Calculated properties

formula & symmetry & case & functional & atomic volume [A^3/atom] & measured \\
\hline
ZnSnPAs & I2_12_12_1 & -0.75% uniaxial deformation along [001] & GGA-PBEsol & 23.5 & - \\
TiSn3S8 & R-3m & +2% uniaxial deformation along [11-20] & PET-MAD-S 1.6 (machine-learned potential) & 23.1 & - \\
lead iron tantalate (Pb2FeTaO6) & Fm-3m & alternating spin-up and spin-down (001) planes & r²SCAN & 12.8 & - \\
Ni4B3 & Pnma & - & PET-OMAD-S (machine-learned potential) & 8.2 & volume = 8.36 Å³/atom (diffraction) \\